First-principles data

| compound | space group | case | functional | E<sub>vac</sub> − E<sub>F</sub> [eV] | measured |
|---|---|---|---|---|---|
| Ca3Au2Bi2 | Cmmm | (111) surface | r2SCAN | 3.63 | - |
| ThRu<sub>2</sub>B<sub>2</sub>(111) surface | Fddd, no. 70 | - | PBEsol | 3.29 | - |
| SrPd<sub>5</sub>(11-20) surface | P6/mmm, no. 191 | - | r2SCAN | 4.04 | - |
| Sc2Mg2Ni | I4/mmm | (105) surface, no spin | r2SCAN+rVV10 | 3.65 | - |
| ZrCuSi(101) surface | Pnma, no. 62 | - | r2SCAN | 3.46 | - |
| Ti<sub>2</sub>CN(110) surface | P4/mmm, no. 123 | - | r2SCAN | 3.47 | - |
| ReP<sub>3</sub>(011) surface | Pnma, no. 62 | - | r2SCAN | 5.13 | - |
| NbSe<sub>2</sub>(0001) surface | P6<sub>3</sub>/mmc, no. 194 | - | vdW-DF3-opt2 | 5.81 | NbSe2 (P63/mmc): work function = 5.9 eV |
| Sr<sub>3</sub>AgSn<sub>3</sub>(20-1) surface | C2/m, no. 12 | - | r2SCAN | 2.65 | - |
| Ca<sub>2</sub>Rh<sub>3</sub>Ga<sub>5</sub>(010) surface | Ibam, no. 72 | - | r2SCAN | 3.93 | - |
| Hf<sub>2</sub>TiN<sub>2</sub>(130) surface | Immm, no. 71 | - | r2SCAN | 2.97 | - |
| BaCu2Al3 | Cmcm | (110) surface | r2SCAN+rVV10 | 2.85 | - |
| Sc<sub>5</sub>Rh<sub>2</sub>Ga<sub>4</sub>(041) surface | Pbam, no. 55 | - | r2SCAN | 3.72 | - |
| YSiTe<sub>3</sub>(001) surface | P2<sub>1</sub>/m, no. 11 | - | r2SCAN+rVV10 | 5.17 | - |
| HfPd<sub>5</sub>(131) surface | Cmmm, no. 65 | - | r2SCAN+rVV10 | 4.80 | - |
| V3Te | Pm-3n | (211) surface | r2SCAN | 3.84 | - |